Computed values

r²SCAN+U gives trigonal lead manganese vanadium oxide (Pb3Mn5V2O16) (P-3m1, no. 164) a calculated smallest valence-to-conduction band separation at the same k-point of 0.96 eV.
PBE predicts that cubic lithium magnesium iodide (Li2MgI4) (Fd-3m, no. 227) has a volume of 33.3 Å³/atom.
r²SCAN+U predicts that monoclinic lithium titanium chloride (LiTi2Cl6) (C2/m, no. 12) (remark: the magnetic order is undecided) has a maximum local magnetic moment of 1.20 Bohr magnetons, a magnetization of 0.17 T and a magnetic energy difference ΔE = E_other − EFM (lowest-energy other order) of 0.0 meV per magnetic atom.
r2SCAN predicts that trigonal thallium iridium fluoride (Tl3IrF6) (P-3m1, no. 164) has a volume of 21.6 Å³/atom.
r2SCAN predicts that monoclinic iron uranium oxide (Fe2UO6) (P21/c, no. 14) has a density ρ of 6.36 g/cm³, an energy relative to the most stable decomposition products of 42 meV per atom and a cohesion energy of 5.87 eV atom⁻¹.
r2SCAN predicts that ThOF2 (P63/m) has a volume of 15.5 Å³/atom.
r2SCAN predicts that hexagonal cesium cadmium arsenide (CsCdAs) (P-6m2, no. 187) has a total magnetic moment per atom of 0.00 μ_B/atom.
r²SCAN+rVV10 predicts that hexagonal cesium nickel chloride (CsNiCl3) (P63/mmc, no. 194) has a K0 of 23 GPa. As measured, CsNiCl3 (P63/mmc) has a bulk modulus of 22 GPa (295 K, from ultrasonic elastic constants).
r²SCAN+rVV10 gives monoclinic ZnLi2SiS4 (Pc, no. 7) a total magnetic moment per atom of 0.00 μ_B/atom.
r2SCAN gives Pd2CdZn (I4/mmm) (no spin) a density ρ of 10.47 g/cm³, a cohesion energy of 3.17 eV atom⁻¹ and a total DOS at the Fermi energy of 0.21 per eV per atom.
HSE06 gives monoclinic Lu2I2Br (C2/m, no. 12) a calculated band-gap energy of 1.00 eV.
r²SCAN+rVV10 gives trigonal Mg2H2O (P-3m1, no. 164) a density ρ of 2.23 g/cm³, an energy relative to the most stable decomposition products of 58 meV per atom and a cohesion energy of 3.55 eV atom⁻¹.
r²SCAN+D4 predicts that monoclinic BiClF8 (P2/c, no. 13) has a density ρ of 4.21 g/cm³ and an energy relative to the most stable decomposition products of 10 meV per atom.
HSE06 predicts that TlCuSe (Pnma) has a calculated smallest valence-to-conduction band separation at the same k-point of 0.98 eV.
r2SCAN gives tetragonal cesium manganese phosphide (CsMnP) (P4/nmm, no. 129) a volume of 37.6 Å³/atom.
r²SCAN+rVV10 predicts that orthorhombic potassium manganese sulfide (K2Mn3S4) (Ibam, no. 72) has a density ρ of 3.01 g/cm³, an energy relative to the most stable decomposition products of -51 meV per atom and a cohesion energy of 4.02 eV atom⁻¹. When K2Mn3S4 (orthorhombic) is measured, the density is 2.85 g/cm³ (single crystal, pycnometry).